First-principles data

VRb2F4 in No. 139, biaxial ε_∥ = +1%, (001) plane / DFT (PBEsol) / maximum zone-centre vibrational frequency of the computational cell: 472.0 cm^-1 / max. atomic spin moment m_s: 2.324 Bohr magnetons / strain energy per atom: 1.208 meV per atom / ⟨σ_∥⟩ (tension positive): 1.129 GPa
NiTa2 in No. 139 / HSE12s (remark: without LO-TO splitting) / highest Γ-point phonon frequency: 192 cm^-1
Nb5TaC3 in No. 146 / HSE06 hybrid DFT (remark: doubtful: it includes the strain energy of another functional's geometry) / E_form: -0.69 eV per atom
Al2GaN3 in No. 164, [0001], [1-100] shear strain component = +1.2% / r2SCAN meta-GGA / mean NN distance: 2.029 Å / distance from aluminum to the closest atom in its first coordination shell: 2.018 Å / maximum distance from Al to its first-shell neighbors: 2.043 Å
GaBP2 in Cm / WC / hole effective mass (harmonic mean over directions): 0.336 m₀
Hf3C in Immm / r2SCAN meta-GGA / lowest optical-branch frequency at the BZ center (negative for an imaginary mode): 110.1 cm^-1
InCu4Mn in No. 216, +3% axial strain along [110] at fixed cross-section / PET-OMat-S (machine-learned potential) / strain energy per atom: 5.892 meV per atom / uniaxial normal stress (compression negative): 4.275 GPa
alpha-BaZrP2O8 in C2/m / r2SCAN meta-GGA / volume per atom: 15.0 A^3/atom
full-Heusler SnPd2Lu, [001], [110] shear strain component = +0.75% / WC / density of states N(E) averaged over approximately E_F ± 0.2 eV: 0.444 states/eV per atom / average band velocity magnitude at E_F: 5.734 10⁵ m/s
Cu8VNb in No. 65 / DFT-LDA (remark: doubtful: it includes the strain energy of another functional's geometry) / E_form: 0.06 eV per atom
NaSrGaF6 in P312 / RPA@r2SCAN / E_form: -3.35 eV per atom
Al2CaS4 in No. 97 / DFT (PBEsol) (remark: doubtful) / hole effective mass (harmonic mean over directions): 1.086 m₀
InCuAg2 in No. 216 / DFT (PBEsol) (remark: without LO-TO splitting) / highest Γ-point phonon frequency: 159 cm^-1
PdK2S2 in No. 36 / r2SCAN meta-GGA / E_form: -1.08 eV per atom
L10 MnIr in No. 123, [110], [001] shear strain component = +3.6% / mBEEF / density of states N(E) averaged over approximately E_F ± 0.4 eV: 1.065 states/eV per atom / max. atomic spin moment m_s: 3.191 Bohr magnetons / strain energy per atom: 8.430 meV per atom / τ: 5.729 GPa
Tl3NbSe4 in I-43m / DFT (PBEsol) / volume per atom: 29.5 A^3/atom
CdSr2Se3 in No. 71 / r2SCAN meta-GGA / average electron effective mass: 0.21 m₀
Lu4Ba3O9 in No. 146, [1-100], [0001] shear strain component = +0.75% / DFT (PBEsol) / computed min. direct gap: 3.425 eV [experimental value: unstrained Lu4Ba3O9 (R3): band gap = 5.64 eV (powder, diffuse reflectance)]
Cu2CdSiS4 in Pmn21, at 10 GPa / DFT (PBEsol) / static k value: 10.0
ZnAgTi in No. 187 / DFT (PBEsol) / lowest optical-branch frequency at the BZ center (negative for an imaginary mode): 43.30 cm^-1
AlSnO3 in P-31m, on the lattice of AlGeO3 / r2SCAN meta-GGA / static k value: 17.0
L12 TaRh3 in Pm-3m, +2.4% uniaxial strain along [001], other dimensions held / TM / density of states N(E) averaged over approximately E_F ± 0.2 eV: 0.531 states/eV per atom / average band velocity magnitude at E_F: 5.137 10⁵ m/s / strain energy per atom: 11.06 meV per atom / uniaxial normal stress (compression negative): 10.29 GPa
NbTe in No. 187 / r2SCAN meta-GGA / mass per unit volume: 8.447 g/cc / mean NN distance: 2.815 Å / lattice parameter a: 3.684 Å / unit-cell edge length c: 3.688 Å / average distance from the Te site to its 6 nearest neighbors: 2.815 Å
NbTa4HfC6 in No. 156 / DFT (PBEsol) / volume per atom: 11.1 A^3/atom
NiCoTi in No. 74 / r2SCAN meta-GGA (remark: doubtful) / mass per unit volume: 7.419 g/cc / mean NN distance: 2.467 Å / Co–neighbour distance averaged over the 6 closest atoms: 2.349 Å / Ni–neighbour distance averaged over the 6 closest atoms: 2.366 Å
In3AlP3Bi in Cm / r2SCAN meta-GGA (remark: without LO-TO splitting) / highest Γ-point phonon frequency: 392 cm^-1
Co2HfB2 in No. 139 / HSE06 hybrid DFT / computed energy gap: 0.00 eV
Mn2BaSb2 in No. 139, +3% axial strain along [100] at fixed cross-section / MACE-MPA-0 (machine-learned potential) (remark: not the ground state) / lowest optical-branch frequency at the BZ center (negative for an imaginary mode): 46.25 cm^-1
Mg2CaSeS2 in No. 71 / r2SCAN meta-GGA / hole effective mass (harmonic mean over directions): 0.502 m₀ / maximum zone-centre vibrational frequency of the computational cell: 289.0 cm^-1 / enthalpy of mixing ΔH_mix from the Immm end members CaMg2S3 and CaMg2Se3: 9.450 meV per atom
W2ZrTa3 in No. 123, lattice parameters set to Ta3NbW2 values / DFT (PBEsol) (remark: without LO-TO splitting) / highest Γ-point phonon frequency: 205 cm^-1
PbV2O6 in P-31m / SevenNet-l3i5 (machine-learned potential) / lowest optical-branch frequency at the BZ center (negative for an imaginary mode): -226.1 cm^-1
SnGe2Si in No. 25 / rSCAN / density of states N(E) averaged over approximately E_F ± 0.4 eV: 0.035 states/eV per atom